{"compound": "bismuth tungstate (Bi2WO6)", "space_group": "Aea2, orthorhombic", "system": "-3% biaxial strain parallel to (001)", "method": "r²SCAN", "calculated E_gap [eV]": 2.36}
{"compound": "Hf3TiTa4Si4", "space_group": "Amm2, orthorhombic", "system": "under uniaxial strain of -2% in the [010] direction", "method": "r²SCAN", "calculated E_gap [eV]": 0.00}
{"compound": "TlCuO2", "space_group": "P6_3/mmc, hexagonal", "system": "+3% biaxial strain parallel to (0001)", "method": "OFR2", "calculated E_gap [eV]": 0.00}
{"compound": "Hf5In2Sn", "space_group": "I4/mmm, tetragonal", "method": "PBEsol", "calculated E_gap [eV]": 0.00}
{"compound": "Zr3Se2Te4", "space_group": "P-3m1, trigonal", "method": "HSE06+D3(BJ)", "calculated E_gap [eV]": 0.00}
{"compound": "HfMo2Se8", "space_group": "P-3m1", "method": "HSE06+D3", "calculated E_gap [eV]": 0.71}
{"compound": "ScRhSn", "space_group": "Pnma, orthorhombic", "method": "HSE06", "calculated E_gap [eV]": 0.00}
{"compound": "Pb2ZnS2Se", "space_group": "Cmc2_1, orthorhombic", "system": "-1% biaxial strain parallel to (001)", "method": "N12-SX", "calculated E_gap [eV]": 1.67}
{"compound": "SiSn", "space_group": "Pnnm, orthorhombic", "method": "r2SCANh", "calculated E_gap [eV]": 1.10}
{"compound": "Al4NPAs2", "space_group": "P3m1", "system": "at 2 GPa", "method": "PBEsol", "calculated E_gap [eV]": 0.00}
{"compound": "Fe2NiSi", "space_group": "P4/mmm", "method": "r2SCAN+SOC", "calculated E_gap [eV]": 0.00}
{"compound": "CoRhAg14", "space_group": "Cmmm", "method": "HSE12s", "calculated E_gap [eV]": 0.00}
{"compound": "C7H4Cl2O", "space_group": "P2_1, monoclinic", "system": "under 4 GPa", "method": "HSE06+D3(BJ)", "calculated E_gap [eV]": 3.48}
{"compound": "Fe3Ge", "space_group": "Pm-3m", "system": "+2% uniaxial strain along [001]", "method": "WC", "calculated E_gap [eV]": 0.00}
{"compound": "RuRh2CoAl4", "space_group": "R-3m, rhombohedral", "method": "HSE06", "calculated E_gap [eV]": 0.00}
{"compound": "Sr2LuInTe4", "space_group": "P2/m, monoclinic", "method": "TPSS", "calculated E_gap [eV]": 0.00}
{"compound": "SrHfP2O8", "space_group": "P-3, trigonal", "method": "HSE12", "calculated E_gap [eV]": 6.53}
{"compound": "Mg5BeNiS8", "space_group": "Immm, orthorhombic", "method": "GW (G0W0 from HSE06)", "calculated E_gap [eV]": 1.90}
{"compound": "MoPd7", "space_group": "I4/mmm, tetragonal", "method": "LDA", "calculated E_gap [eV]": 0.00}
{"compound": "LaMn2GeSi", "space_group": "I4mm, tetragonal", "system": "antiferromagnetic order between adjacent (001) planes", "method": "mBEEF", "calculated E_gap [eV]": 0.00}
{"compound": "MnGe3Te4", "space_group": "R-3m, rhombohedral", "method": "HSE12", "calculated E_gap [eV]": 0.48}
{"compound": "C5BCl2MnO5", "space_group": "Fdd2, orthorhombic", "system": "under 1 GPa", "method": "HSE06+D3", "calculated E_gap [eV]": 5.05}
{"compound": "MnBAsO", "space_group": "Pmc2_1, orthorhombic", "system": "under 6 GPa", "method": "PBEsol+DMFT", "calculated E_gap [eV]": 0.00}
{"compound": "CaSnN2", "space_group": "P4/nmm, tetragonal", "method": "LDA", "calculated E_gap [eV]": 0.55, "experiment": "CaSnN2 (R-3m): band gap 2.3 eV (UV-vis diffuse reflectance)"}
{"compound": "C4H10F4GeS2", "space_group": "P2_1/c, monoclinic", "system": "under 6 GPa", "method": "HSE06+D3(BJ)", "calculated E_gap [eV]": 6.05}
{"compound": "rutile titanium dioxide", "method": "LAK", "calculated E_gap [eV]": 2.34, "experiment": "band gap 2.9 eV (rutile, indirect)"}
{"compound": "WInO4", "space_group": "P-3m1, trigonal", "system": "-1% biaxial strain parallel to (10-10)", "method": "r²SCAN", "calculated E_gap [eV]": 3.79}
{"compound": "Cd4Sn2S3Se3", "space_group": "Cm, monoclinic", "system": "using the Pb4Sn2S3Se3 cell parameters", "method": "GW (G0W0 from PBEsol)", "remark": "doubtful: the cells may differ in a second way, such as a distortion that only some of them made, so their differences needn't come from the stated change", "calculated E_gap [eV]": 0.87}
{"compound": "SrMoS3", "space_group": "Pm-3m, cubic", "method": "HSE06", "calculated E_gap [eV]": 0.00}
{"compound": "HfZrSnSe6", "space_group": "R-3, rhombohedral", "system": "ordering with R-3 symmetry, 100% of pairs unlike", "method": "HSE06+D3", "calculated E_gap [eV]": 0.75}
{"compound": "Na2MnI6", "space_group": "Fm-3m, cubic", "method": "HSE06", "calculated E_gap [eV]": 0.00}
{"compound": "CoFe5", "space_group": "Amm2, orthorhombic", "system": "under uniaxial strain of +1.6% in the [100] direction", "method": "HSE06", "calculated E_gap [eV]": 0.00}